- GdAu3O6 in P63/mmc: r2SCAN (remark: the magnetic order is undecided) total magnetic moment per atom 0.70 μB/atom
- NaCu2Ga8(103) surface in I4/mmm: r2SCAN E_vac − EF 3.92 eV
- NaCu3Re6Te3S8 in R-3c: r2SCAN with the gap of HSE06, with independent particles n_max at 1310 nm 3.12
- LiMgB2 in R3m, spin-orbit: if heavy: r2SCAN logarithmic moment ω_log of the Eliashberg spectral function at the r2SCAN level, after any spin-orbit correction 49.2 meV, intrinsic London penetration depth from r²SCAN, with any correction for spin-orbit coupling 43 nm, intrinsic coherence length ξ0 (r²SCAN, SOC-corrected where applicable) 64 nm, relative spread of the superconducting gap over the Fermi surface (r2SCAN, with any SOC correction) 278 %, λep⟨(ħω)²⟩ in r²SCAN, including any correction for spin–orbit coupling 2243 meV²
- Ni3PtZn4 in P4/mmm, spin-orbit: if heavy: the Boltzmann equation for a metal (on r2SCAN's electron-phonon coupling, with PBEsol's spin-orbit correction) phonon-limited electrical resistivity at 300 K (r2SCAN, including any spin-orbit correction) 4.65 micro-ohm cm, phonon-limited resistivity at 300 K along the most conductive direction (r2SCAN, with any spin-orbit correction) 3.87 micro-ohm cm, ratio of worst-direction to best-direction resistivity in r2SCAN, after any SOC correction 1.34, electron MFP at 300 K (r²SCAN, incl. SOC correction if any) 27.7 nm, r2SCAN Drude scattering time τ of electrons at 300 K, including any SOC correction 30.0 fs
- YPtSb in F-43m: r2SCAN V/N 23.8 Å³ per atom; vs lab value: volume 23.05 Å³/atom (diffraction)
- GdAlNb2O6 in C2: r2SCAN (remark: the magnetic order is undecided) total magnetic moment per atom 0.70 μB/atom
- Sc3Ge2Se3 in I4/mmm: PBEsol calculated energy gap 0.00 eV
- Cs7Li4TlTa4O16 in P1: r2SCANh heat of formation -2.45 eV atom⁻¹
- BaSr2Ge3O9 in P-1: HSE06 V/N 15.6 Å³ per atom
- Mg2Nb2Ag5In(110) surface in P4mm: PBEsol E_vac − EF 4.34 eV
- Li2Mn2OF6 in P-1: r2SCAN+U bulk elastic modulus 60 GPa
- Sm3InS in Pnma: r2SCAN, with independent particles extinction coefficient κ of the film at a wavelength of 365 nm 1.68, refractive index n of the film at 365 nm 2.20
- Na2SnGeI3Br3(10-17) surface in R3: r2SCAN+rVV10 surface energy σ 0.20 J/m2
- LaYSb2Te2 in P4mm: r2SCAN+rVV10 volumetric mass density 6.82 g cm⁻³, energy relative to competing phases 19 meV per atom, cohesive energy 4.58 eV atom⁻¹, electronic DOS g(EF) 0.18 per eV per atom
- Ag6PbSnGe6Si2P12 in Cm: Meep, on r2SCAN with the gap of HSE06 extinction ratio of the wire grid at 365 nm 64.2 dB